DFT results

Crystal, Space group, System, experiment, Functional, Remark, Result
cubic Cu2P, Fm-3m, -, -, r²SCAN, -, elastic tensor component C44 56.90 GPa; Hill-averaged Poisson ratio 0.332; longitudinal sound speed in the polycrystalline material 5.481 km/s; polycrystalline shear wave velocity 2.749 km/s; elastic Debye temperature θD 385.9 K
tetragonal K3In2Br5, I4/mmm, shear strain of +2.25% between the [110] and [001] directions, -, GGA-PBEsol, -, lowest optical phonon frequency at Γ (imaginary shown as negative) 14.70 cm⁻¹
monoclinic CsRb2Ir3S6, Cm, -, -, GGA-PBEsol, without LO-TO splitting, top zone-centre optical mode 375 cm⁻¹
rhombohedral BaSrBiAsO6, R3, -, -, HSE, -, theoretical band gap 2.83 eV
tetragonal AgGaO2, I-42d, uniaxial strain ε = -1.2% along [110], "unstrained AgGaO2 (3-layer polytype, R-3m): band gap = 2.5 eV (powder, diffuse reflectance)", GGA-PBEsol, -, theoretical band gap 0.00 eV
Au2CaSiSe2Te2, C2, -, -, SCAN, doubtful: it includes the strain energy of another functional's geometry, ΔHf -0.56 eV per atom
cubic GeTe, Fm-3m, -, GeTe (R3m): formation enthalpy = -7.8 kcal/mol (298 K), LDA, -, ΔHf -0.06 eV per atom
orthorhombic Ga2AlAs3, Cmc21, -, -, revTPSS, -, theoretical minimum direct band gap 1.173 eV
rhombohedral Ba4CaTe5, R-3m, -, -, HSE, -, ΔHf -1.99 eV per atom
tetragonal MoRuHg, I4mm, -, -, HSE12s, -, bulk modulus K 164 GPa
monoclinic In2ZrF6, C2/m, -, -, PET-MAD-S 1.6 (machine-learned potential), -, Hill-averaged shear modulus GH 6.88 GPa; E_Hill 17.58 GPa; Hill-averaged Poisson ratio 0.278; longitudinal sound speed in the polycrystalline material 2.327 km/s; polycrystalline shear wave velocity 1.290 km/s; elastic Debye temperature θD 159.2 K
trigonal Hg2Zn4S3Se3, P3m1, uniaxial strain ε = -2% along [0001], -, Stillinger-Weber (force field), -, energy relative to the unstrained structure 2.556 meV/atom; σ_uniaxial (tensile > 0) -1.769 GPa